Calculated properties

compound  space group  theory  atomic volume [Å^3/atom]  lab value
MnP-type PtGe  Pnma  HSE  16.3  volume = 16.08 Å³/atom (diffraction)